Simulation summary

Compound; Space group; System; expt.; Theory; Heat of formation [eV atom⁻¹]
Cs2SrThO4; P2/m; -; -; r²SCAN; -2.77
KAlICl3; Pna2_1, No. 33; -; -; r²SCAN; -1.80
CuMnF4; Pc, No. 7; -; -; r2SCAN+U; -2.39
Ti2VC3; Immm, No. 71; -; -; r²SCAN; -0.83
CsPbBiF6; Cmcm, No. 63; -; -; r²SCAN; -2.67
RbPd2F5; Imma, No. 74; -; -; r²SCAN; -1.86
CuBS2; Pca2_1, No. 29; -; -; r2SCANh; -0.48
Pb2FeWO6; P21/c; -; -; r2SCAN+rVV10; -1.79
RhPtZn2; Fm-3m, No. 225; -; -; PBE; -0.51
BaSb2O4; Pbcn, No. 60; -; -; r2SCAN+rVV10; -1.97
SrAs2O6; P-31m, No. 162; -; -; r²SCAN; -1.93
K2TlTaS4; I-42m, No. 121; -; -; r²SCAN; -1.25
mackinawite (FeS); -; spin polarisation off; FeS (α, iron-rich pyrrhotite): formation enthalpy = -100 kJ/mol; r²SCAN; -0.31
Ta3O7F; Cmmm, No. 65; -; -; r²SCAN; -3.09
Mn5Ni7Cu4Ge4; C2, No. 5; -; -; r²SCAN; -0.19
Mn10Fe10B19; P1, No. 1; -; -; r²SCAN; -0.35
CdNi2F6; P4_2/mnm, No. 136; -; -; r2SCAN+U; -2.34
Rb3Co2O5; Cm; -; -; r2SCAN+U; -1.34
γ-Fe2SiO4; Fd-3m, No. 227; -; formation enthalpy = -1471 kJ/mol (γ, 298 K); PBE; -1.67
Mg3NiO4; I4/mmm, No. 139; -; -; r2SCAN+U+rVV10; -2.61
V4Al; I4/mmm, No. 139; -; -; r²SCAN; -0.21
WO2; Pbcn, No. 60; -; WO2 (P21/c): formation enthalpy = -563 kJ/mol (298 K); r²SCAN; -2.05
NaPtSb; P2_13, No. 198; -; -; r²SCAN; -0.46
ZnCr2O4; Fd-3m; -; formation enthalpy = -1550 kJ/mol, or -2.29 eV/atom (298 K, thermochemical tables); PBE; -1.87
Y6Ir2Al; Immm, No. 71; -; -; PBE; -0.58
R-Nb2O5; -; -; Nb2O5 (phase not stated): formation enthalpy = -463.2 kcal/mol (298 K); HSE06; -2.75
ZnSO4; C222_1, No. 20; -; ZnSO4 (Pnma): formation enthalpy = -983 kJ/mol (powder, standard thermochemical table); HSE06; -1.53
NaAgSe; P63mc; -; -; r²SCAN; -0.67
CeSiO4; I41/amd; -; formation enthalpy = -3.406 eV/atom (powder, 298 K, oxide melt solution calorimetry); PBE; -3.08
BaCaFe2O5; P4/m; -; -; r²SCAN; -2.23
AgI3; R-3m, No. 166; -; -; r2SCAN+rVV10; -0.10
TiFe4Al8; I4/mmm, No. 139; -; -; r²SCAN; -0.32